A neutral Zn-on-N antisite defect (next to 4 Li, 3 Mg and 1 Zn) in Li2MgZnN2 (R3m) (24-atom host supercell, chemical potentials taken from the elemental phases) was studied in hybrid DFT (HSE06) (remark: doubtful: it includes the strain energy of another functional's geometry), where its energy of formation equals 7.67 eV.
Within DD-r²SCANH, a substitutional Ge impurity at the O site (site 1 of 3) in α-MoO3 (Pnma) (4.17% Ge-doped) (remark: doubtful: the moment doesn't fit the electron count, so bands are partly filled on this k-mesh) is found to have a calculated energy gap between occupied and unoccupied states of 0.000 eV, a M_tot per cell of 1.5 Bohr magnetons and a largest on-site spin moment of 0.409 Bohr magnetons.
A neutral Nb vacancy in TiNbV (P4/nmm) (24-atom supercell) was studied in DFT-PBEsol, where its N(E) within ~0.4 eV of EF equals 1.454 states/eV per atom.
Within PBEsol+SOC, PrTiGe (P4/nmm) is found to have a N(E) within ~0.2 eV of EF of 3.349 states/eV per atom, a largest on-site spin moment of 2.006 Bohr magnetons and a max. abs. orbital moment on a single atom of 1.691 Bohr magnetons.
Within DFT (r2SCAN), Y2Pd6B (R-3m) is found to have a cell volume per atom of 16.2 Å³/atom.
Within sX-LDA, Pb2HgO2Cl2 (C2/m) is found to have a calculated band-gap energy of 3.09 eV.
Within rMS-RPBEl, LaZrNi8B2 (P6/mmm) is found to have a N(E) within ~0.4 eV of EF of 0.593 states/eV per atom.
ScSb5Se6Te3 (Cm) was studied in DFT (LDA), where its calculated minimum direct band gap equals 0.620 eV.
Within hybrid DFT (HSE06), a substitutional Ca impurity at the Ba site in Ba3W2O9 (R-3c) (site fraction 1/6) (remark: doubtful: the result may have an error that comes from the set-up or the analysis) is found to have an average distance from the dopant site to its 12 nearest neighbors of 2.895 angstrom.
Within r²SCAN+D3(BJ)-ATM, the (010) surface of Cd2ZnSe3 (Imm2) (6.3 Å film) is found to have an EA of 3.77 eV.
Within DFT (LDA), TiMnRh2 (P4/mmm) (remark: doubtful: it includes the strain energy of another functional's geometry) is found to have an enthalpy of formation of -0.41 eV atom⁻¹.
Within r²SCAN+SOC, a neutral In vacancy in Mg9In4 (I4/m) (39-atom supercell) is found to have a N(E) within ~0.4 eV of EF of 0.376 states/eV per atom.
the MgPd7Sb2As2 (001) surface (C2/m) (d_slab = 15.0 Å) was studied in DFT-PBEsol, where its calculated band-gap energy equals 0.00 eV.
The (11-20) surface of MgZn2N2 (P-3m1) (8.3 Å film) was studied in DFT-PBEsol, where its surface formation energy equals 1.79 J/m2.
The (010) surface of brookite TiO2 (Pbca) (9.2 Å film) was studied in hybrid DFT (HSE06), where its EA equals 4.92 eV. As measured, TiO2 (phase not stated) has an electron affinity of 4 eV.
Within DFT-PBEsol, the BaVAs2O8 (100) surface (C2/m) (d_slab = 8.2 Å) is found to have a surface formation energy of 0.62 J/m2.
Within DFT (r2SCAN), a substitutional Mn impurity at the Si site in SrSi2-type BaSi2 (site fraction 1/16) is found to have a unit-cell parameter a of 6.761 angstrom, an average distance from the dopant site to its 3 nearest neighbors of 2.510 angstrom and a relative change in volume per atom of 0.917 %.
La2Pd5Zn2 (P4/mmm) was studied in r²SCAN+SOC, where its N(E) within ~0.4 eV of EF equals 0.422 states/eV per atom.
Within hybrid DFT (HSE06), a substitutional As impurity at the S site (site 1 of 3) in In2S3 (I41/amd) (site fraction 1/24) (remark: doubtful: a missing or small moment may come from starting with too little spin, or none) is found to have a calculated widest gap in the density of states around EF of 1.013 eV, a calculated energy gap between occupied and unoccupied states of 0.000 eV, a M_tot per cell of 0.000 Bohr magnetons and a largest on-site spin moment of 0.000 Bohr magnetons. In the lab, undoped In2S3 (beta, tetragonal, I41/amd) shows a band gap of 2.0 eV (single crystal, optical absorption).
the Pb2O3 (001) surface (P21/c) (d_slab = 7.2 Å) was studied in HISS, where its calculated band-gap energy equals 2.30 eV.
Within r²SCAN+rVV10, the TiMnO4 (001) surface (P2/c) (d_slab = 4.9 Å) (remark: not the ground state) is found to have a largest on-site spin moment of 2.520 Bohr magnetons.
The (001) surface of AuCuIn (I4/mmm) (13.6 Å film) was studied in r²SCAN+SOC, where its calculated band-gap energy equals 0.00 eV.
A neutral Ag vacancy (site 1 of 3) in MgPd6Ag5 (C2/m) (36-atom supercell) was studied in rev-vdW-DF2, where its N(E) within ~0.4 eV of EF equals 0.549 states/eV per atom.
Within sX-LDA, the KSnH (010) surface (P21/m) (d_slab = 6.9 Å) is found to have a calculated minimum direct band gap of 1.799 eV.
Within DFT (r2SCAN), Zr2NbAu (P4/mmm) is found to have a unit-cell parameter a of 3.446 angstrom, a unit cell dimension c of 6.727 angstrom, a density ρ of 9.817 g cm⁻³, a mean NN distance of 2.949 angstrom and a shortest interatomic distance d_min of 2.937 angstrom.
The (100) surface of FeAsO4 (Pmn21) (8.7 Å film) was studied in hybrid DFT (HSE06) (remark: not the ground state), where its EA equals 5.89 eV.
the Mg3La3AuIn2 (10-10) surface (P-62m) (d_slab = 19.9 Å) was studied in hybrid DFT (HSE06) (remark: doubtful: it includes the strain energy of another functional's geometry), where its surface formation energy equals 1.07 J/m2.
A neutral Mg vacancy (site 1 of 3) in Mg5Rh6Bi (C2/m) (36-atom cell, from the pure elements) was studied in r²SCAN+D3(BJ), where its energy of formation equals 3.39 eV.
Within hybrid DFT (HSE06), the AgCu9 (010) surface (C2/m) (d_slab = 5.4 Å) is found to have a calculated band-gap energy of 0.00 eV.
Ti2GaGe3 (Pm) was studied in DFT (LDA), where its N(E) within ~0.4 eV of EF equals 0.353 states/eV per atom.
Within r²SCAN+D3(BJ)-ATM, the Sc6Sn2N (111) surface (Fm-3m) (d_slab = 15.4 Å) is found to have a surface formation energy of 1.35 J/m2.
Within WC, the W2Pt4Ni3 (100) surface (C2/m) (d_slab = 8.1 Å) is found to have a N(E) within ~0.2 eV of EF of 0.821 states/eV per atom.